Computed values

BiNiSc<sub>2</sub> (Amm2, No. 38) by PET-OMat-S (machine-learned potential) → ΔH<sub>f</sub> -0.43 eV/atom
AlAuO<sub>2</sub> (Pna2<sub>1</sub>, No. 33) by PBEsol (remark: without LO-TO splitting) → highest optical phonon frequency at Γ 860 1/cm
cubic SrF2 (Fm-3m), started as fluorite by LDA → V/N 15.2 A^3/atom; vs experiment: volume = 15.54 Å³/atom (diffraction)
Mg<sub>5</sub>S<sub>3</sub>Se<sub>2</sub> (I-4m2, No. 119) by PET-OMat-S (machine-learned potential) → lowest optical phonon frequency at Γ (imaginary shown as negative) 58.59 1/cm
Sc3Co2Zn (P4/mmm) by HISS (remark: doubtful) → V/N 17.5 A^3/atom
Ga<sub>2</sub>AlZn<sub>3</sub>Y<sub>6</sub> (Immm, No. 71), [001] axis strained uniaxially by +3.6% by PBEsol → lowest optical phonon frequency at Γ (imaginary shown as negative) 55.92 1/cm
IrRuO<sub>4</sub> (Cmmm, No. 65) by HSE06 → lowest optical phonon frequency at Γ (imaginary shown as negative) 210.9 1/cm
HfSSe (P3m1, No. 156) by HSE06+D3(BJ) → V/N 22.2 A^3/atom
gallium nitride (R3m, No. 160) by PET-OMAD-S (machine-learned potential) → V/N 11.4 A^3/atom; vs experiment: GaN (P63mc): volume = 11.52 Å³/atom (diffraction)
Zn<sub>3</sub>Be<sub>2</sub>Se<sub>4</sub>Te (R3m, No. 160) by r2SCAN+rVV10 → electron effective mass m* 0.17 m_e
Nb<sub>2</sub>Mg<sub>2</sub>O<sub>7</sub> (C2/m, No. 12) by PBEsol (remark: without LO-TO splitting) → highest optical phonon frequency at Γ 914 1/cm
RhRu<sub>2</sub> (C2/c, No. 15) by r2SCAN+rVV10 → V/N 13.4 A^3/atom